Simulation summary

ferroelectric LiTaO<sub>3</sub> (space group R3c) by PBEsol → C<sub>33</sub> 275.1 GPa, C<sub>44</sub> 97.55 GPa, ν<sub>VRH</sub> 0.216, polycrystalline longitudinal elastic wave velocity v<sub>l</sub> 5.825 km s⁻¹, polycrystalline shear wave velocity 3.505 km s⁻¹, Θ<sub>D</sub> (elastic) 526.6 K; vs experiment: C33 276 GPa (298 K), C44 94 GPa (single crystal, 298 K), Poisson's ratio 0.207 (trigonal, 298 K, Hill average of measured adiabatic single-crystal elastic constants), longitudinal speed of sound 6.16 km/s, transverse speed of sound 3.514 km/s (trigonal, 298 K, Hill average of measured adiabatic single-crystal elastic constants), Debye temperature 452 K (single crystal, diffraction)
rock-salt TiC (space group Fm-3m), -1.5% strain applied along the [111] axis by PBE → atomic volume 10.1 Å³ per atom; vs experiment: unstrained TiC (Fm-3m): volume 10.13 Å³/atom (diffraction)